Simulation summary

With DFT (PBE), we obtain for FeGa2Al4 (space group Cmcm) a largest spin moment on one atom of 0.000 μB.
Calculations on Mn2MgF8 (space group I422) with r2SCAN meta-GGA yield a largest spin moment on one atom of 3.760 μB.
Calculations on Mn2CaPAs (space group P3m1) (2 GPa) with DFT (PBE) yield a largest spin moment on one atom of 3.349 μB.
Calculations on VTi2HfO8 (space group Cmmm) with DFT (PBEsol) yield a largest spin moment on one atom of 0.864 μB.
Calculations on GaMnRbF6 (space group Imma) with r2SCAN meta-GGA yield a largest spin moment on one atom of 4.620 μB.
Calculations on Hg2FeF6 (space group P-3m1) with r2SCAN meta-GGA yield a largest spin moment on one atom of 4.250 μB.
Calculations on Na2Cu2MoO6 (space group C2) with r²SCAN+rVV10 yield a largest spin moment on one atom of 0.627 μB.
Calculations on NiO (nickel oxide) (space group R-3m) (ε_biax = +1% in the (0001) plane) with DFT (PBEsol) yield a largest spin moment on one atom of 1.322 μB, an energy relative to the unstrained cell of 1.095 meV/atom and a mean in-plane stress, positive in tension of 2.459 GPa. In the lab, unstrained NiO (rhombohedral, R-3m) shows an ordered moment of 2 μB (for Ni, neutron diffraction).
With SCAN, we obtain for BaCaMn2O6 (space group P4/mmm) (remark: not the ground state) a largest spin moment on one atom of 2.610 μB.
Calculations on MnBiSe3 (space group C2/m) with rev-vdW-DF2 yield a largest spin moment on one atom of 2.786 μB.
Calculations on MnBaSb2 (space group I4/mmm) (8 GPa) with HSE06 hybrid DFT yield a largest spin moment on one atom of 4.230 μB. Measurements on MnBaSb2 (I4/mmm) find an ordered moment of 3.95 μB (for Mn, at 4 K, by neutron diffraction, on a single crystal).
With SCAN, we obtain for FeLiS2O8 (space group C2/m) a largest spin moment on one atom of 4.185 μB. Experimentally, FeLiS2O8 (P21/c) has an ordered moment of 4.33 μB (for Fe, 1.85 K, neutron powder diffraction).
With r²SCAN+rVV10, we obtain for Hf2FeLiO6 (space group R3) a largest spin moment on one atom of 3.940 μB.
With DFT (PBEsol), we obtain for MnRbSb (space group P4/nmm) (ε_biax = +1.5% in the (001) plane) a largest spin moment on one atom of 3.802 μB, an energy relative to the unstrained cell of 1.721 meV/atom and a mean in-plane stress, positive in tension of 0.643 GPa. When unstrained MnRbSb (P4/nmm) is measured, the ordered moment is 4.22 μB (for Mn, at 9.9 K, by neutron diffraction).
With DFT (PBE), we obtain for Al3CoIr2 (space group C2/m) (ε_[010] = +1.2%, uniaxial) a largest spin moment on one atom of 0.107 μB.
With DFT-LDA, we obtain for Fe2PbO4 (space group Cc) (+0.75% shear, axes [010] and [001]) a largest spin moment on one atom of 3.695 μB.
Calculations on Sb2FeAlO6 (space group C2/m) with DFT (PBEsol) (remark: doubtful) yield a largest spin moment on one atom of 2.202 μB.
With RPBE, we obtain for CrPS4 (chromium thiophosphate) (space group C2/m) (ε_biax = -0.75% in the (001) plane) a largest spin moment on one atom of 2.650 μB. In the lab, unstrained CrPS4 (C2/m) shows an ordered moment of 2.8 μB (for Cr, 3 K, neutron powder diffraction).
With PBE+U, we obtain for SnMnCu2O4 (space group Pmn21) a largest spin moment on one atom of 4.550 μB.
With DFT (PBE), we obtain for Rh2V2Sr (space group Fddd) a largest spin moment on one atom of 0.940 μB.
Calculations on Sr3Ni8Sn4 (space group P63mc) with DFT (PBE) yield a largest spin moment on one atom of 0.000 μB.
Calculations on BiFeSrBaO6 (space group F-43m) (+3.6% (001) biaxial strain, out-of-plane dimension fixed) with DFT (PBEsol) (remark: not the ground state) yield a largest spin moment on one atom of 2.548 μB and a mean in-plane stress, positive in tension of 9.560 GPa.
Calculations on grattarolaite (Fe3PO7) with DFT (PBEsol) (remark: not the ground state) yield a largest spin moment on one atom of 3.691 μB. Measurements on it find an ordered moment of 4.3 μB (rhombohedral, non-centrosymmetric, powder, for Fe).
Calculations on CrNiRbF6 (space group Imma) with PBE+U yield a largest spin moment on one atom of 2.900 μB.
Calculations on a sheet of TiF3 (+1% biaxial strain in its plane) with HSEsol yield a largest spin moment on one atom of 0.931 μB.
With LAK, we obtain for PbVCs2Br6 (space group Fm-3m) a largest spin moment on one atom of 2.640 μB.
Calculations on V2FeCuO6 (space group R3) with r2SCAN meta-GGA yield a largest spin moment on one atom of 4.050 μB.
With rev-vdW-DF2, we obtain for MnBiS3 (space group C2/m) (ε_biax = +2.25% in the (010) plane) a largest spin moment on one atom of 2.591 μB, an energy relative to the unstrained cell of 3.142 meV/atom and a mean in-plane stress, positive in tension of 1.110 GPa.
With DFT (PBEsol), we obtain for tolbachite (copper(II) chloride) (+1.5% shear, axes [100] and [010]) a largest spin moment on one atom of 0.479 μB. Experimentally, unstrained CuCl2 (monoclinic layered, C2/m) has an ordered moment of 0.5 μB (for Cu, 2 K, neutron powder diffraction).
Calculations on PbFe2HfO6 (space group R32) with r2SCAN meta-GGA yield a largest spin moment on one atom of 4.123 μB.
With PBE+U, we obtain for NiK2As2O7 (space group P21212) a largest spin moment on one atom of 1.800 μB.
Calculations on Ni3SiC (space group Cmcm) with DFT (PBE) yield a largest spin moment on one atom of 0.000 μB.